Calculations on Tm2NiGe6 in Cmce, orthorhombic with r2SCAN yield a volume per atom of 18.4 Å³/atom.
Calculations on Mg3Be2O2N2 in R-3m, rhombohedral with G0W0@r2SCAN yield a smallest direct bandgap in single-shot GW (G₀W₀) with spin–orbit effects of 6.29 eV and a theoretical E_g,dir − E_g (G0W0+SOC) of 0.00 eV.
With r2SCAN+rVV10, we obtain for (NO)F·3HF in Cc, monoclinic a mass density of 2.02 g/cm^3, an energy relative to competing phases of -31 meV/atom and an E_coh per atom of 3.34 eV per atom.
With r2SCAN, we obtain for Na2CaTa2Nb2O8 in Amm2 a volume per atom of 11.6 Å³/atom.
With Boltzmann equation in the hybrid HSE06, we obtain for double perovskite strontium aluminum tantalate (temperature: 300, grain: 20) a HSE06-BTE ⟨κ_l⟩ at 300 K of 8.41 W/m-K, a lattice thermal conductivity along the least conductive direction at 300 K (BTE, HSE06) of 8.41 W/m-K, a max-to-min anisotropy ratio of the phonon thermal conductivity at 300 K from HSE06 BTE calculations of 1.00, a phonon ⟨Γ/ω⟩ at 300 K (HSE06, BTE) of 2.01 %, a proportion of lattice thermal conductivity due to interband phonon tunnelling at 300 K (Boltzmann transport, HSE06) of 8.03 % and an isotropically averaged κ_ph for 20 nm grains at 300 K at the HSE06 level of 5.5 W/m-K.
With phonons alone in r2SCAN, at 300 K, we obtain for Sc3S4 in Cmmm, orthorhombic (spin-orbit: if heavy) a phonon contribution to the electrical resistivity at 300 K of 23.84 μΩ cm and an electronic mean free path ℓ at T = 300 K from r²SCAN, with any spin–orbit coupling correction included of 10.3 nm.
With r2SCAN+U, we obtain for Nd2WO6 (neodymium oxytungstate) in C2/c, monoclinic (remark: 4f moments left out) a total magnetic moment per atom of 0.00 μB per atom.
With r2SCAN+rVV10, we obtain for BaSn2Te3 in P-3m1 a shear modulus G of 24 GPa and an E of 60 GPa.
Calculations on LuAgMgTe3 in R3m, rhombohedral (temperature: 300) with PBEsol yield a κ_L in the highest-conductivity direction (BTE, PBEsol, 300 K) of 1.17 W/m-K, a κ_l,avg (300 K, isotopically pure, BTE, PBEsol) of 1.07 W/m-K, a relative contribution of four-phonon processes to the scattering of heat-carrying modes at 300 K, from the Boltzmann transport equation with the PBEsol functional of 33.4 %, a MFP above which phonons contribute half of κ_L at 300 K from the Boltzmann transport equation with PBEsol of 36.2 nm, a κ_L along a at 300 K (PBEsol, phonon BTE) of 1.17 W/m-K and a κ_ph,b (300 K, PBEsol BTE) of 1.17 W/m-K.
Calculations on a (11-26)-oriented surface of K4Sn2Sb2BrCl in R3m, rhombohedral with r2SCAN+rVV10 (remark: may be polar) yield a surface energy σ of 0.48 J m⁻².
Calculations on Ti3V2O9 in C2/c, monoclinic with r2SCAN+U yield a shear modulus G of 100 GPa and an E of 260 GPa.
Calculations on Bi8SiF6 in I4mm, tetragonal with r2SCAN yield a mass density of 7.83 g/cm^3, an energy relative to competing phases of 136 meV/atom and an E_coh per atom of 3.34 eV per atom.
With linear response in r2SCAN, we obtain for NiGe2 in Fm-3m (spin-orbit: if heavy) an electron-phonon mass enhancement parameter λ of 0.40.
With HSE06, on the structure from r2SCAN+U, of the electrons alone, at long wavelengths, we obtain for Cu2NiTiO4 in C2/m, monoclinic an optical refractive index of 2.420 and a linear birefringence of 0.221.
With r2SCAN+rVV10, we obtain for YAg3Te3 in R-3, rhombohedral a heat of formation of -0.64 eV per atom.
Calculations on BiInSe3 in R3m, rhombohedral with AMSET without the carriers' screening of phonons (r2SCAN's bands fitted to HSE06's, with spin-orbit coupling) yield an n-type carrier mobility at 600 K computed with AMSET of 34 cm² V⁻¹ s⁻¹, an AMSET thermopower at n = 10¹⁹ cm⁻³ and T = 600 K of -229 μV/K, a second-best-axis μ_n at 600 K computed with AMSET of 40 cm² V⁻¹ s⁻¹, a Fröhlich scattering rate for electrons in the pristine material at 600 K of 136.4 per ps, a ratio of POP to total scattering rate for electrons in the pristine crystal at T = 600 K of 88 % and an AMSET n-type PF_best/PF_worst at 600 K and the optimal doping for the best axis of 14.0.
With r2SCAN, we obtain for Fe3Co9Si3B in I4mm, tetragonal a total magnetic moment per atom of 1.26 μB per atom.
Calculations on Ca4LaIr in I4/m, tetragonal (wavelength: 633, thickness: 10) with PBEsol, from the optical spectrum yield a plasma frequency of the Drude term of 2.64 eV.
With r2SCAN+rVV10, we obtain for TaOCl2 (tantalum oxide dichloride) in C2/m, monoclinic a shear modulus G of 35 GPa and an E of 84 GPa.
Calculations on Li6Zn2In4Ga8Se12S5 in P3m1, trigonal (gap: HSE06, wavelength: 589, thickness: 500) with r2SCAN with spin-orbit coupling, by independent particles and with the shift to HSE06's gap, at long wavelengths yield an index of refraction n(λ → ∞) at the independent-particle level with spin-orbit effects of 2.57 and a static-limit birefringence Δn(0) at the independent-particle level (SOC included) of 0.017.
With DD-r2SCANH with spin-orbit coupling, we obtain for BeGaAsTe in R3m, rhombohedral an offset of the lowest direct gap above the band gap computed with DD-r²SCANH of 0.00 eV.
Calculations on HfZrN2 in R-3m with r2SCAN, from the Fermi surface yield an average plasma frequency of 7.80 eV.
With r2SCAN, we obtain for TaVSi in Pnma, orthorhombic a ρ(300 K) for 8 nm × 8 nm wire from r2SCAN of 37.1 μΩ cm.
Calculations on Cs4FeRuO6 in Amm2 with r2SCAN+U yield a theoretical band-gap energy of 0.58 eV.
With r2SCAN, we obtain for zincblende cadmium oxide an α_V/3 at 300 K (r2SCAN, full QHA) of 0.5 ppm/°C and a r²SCAN fraction of the positive part of CTE(300 K) compensated by modes with γ_i < 0 of 92 %. In experiments on CdO (Fm-3m), the linear thermal expansion coefficient is 14.33 10⁻⁶/K (305 to 1005 K).
With r2SCAN, we obtain for WC-type MoN in P-6m2 a volume per atom of 10.1 Å³/atom. In the lab, MoN (P63mc) shows a volume of 10.01 Å³/atom (diffraction).
Calculations on Dy4Mg2ZrGeO12 in P-1, triclinic with r2SCAN (remark: 4f moments left out) yield a total magnetic moment per atom of 0.00 μB per atom.
Calculations on Ba7LaSi16 in P-3m1, trigonal with r2SCAN+rVV10 yield a total magnetic moment per atom of 0.00 μB per atom.
With r2SCAN, we obtain for a (0001)-oriented surface of La4NiOs7 in R-3m, rhombohedral (spin-unpolarized) a work function φ of 2.25 eV.
With r2SCAN+U, we obtain for Cu4NiRh2SnO8 in P2/m, monoclinic a shear modulus G of 49 GPa and an E of 135 GPa.
With r2SCAN, we obtain for GeSi6Se12S2 in I-4, tetragonal a volume per atom of 44.2 Å³/atom.
With r2SCAN, we obtain for HgTaS2 in P63/mmc, hexagonal (wavelength: 633, thickness: 10) a color coordinate a* of -2, a b* color value (+ yellow, − blue) of 7, a C* value in CIELAB colour space of 7, a solar absorptance of a flat surface of 64 %, a light transmittance τ_v of a layer of thickness 10 nm under daylight illumination of 40 % and a spectral width of the hyperbolic region of 0.72 eV.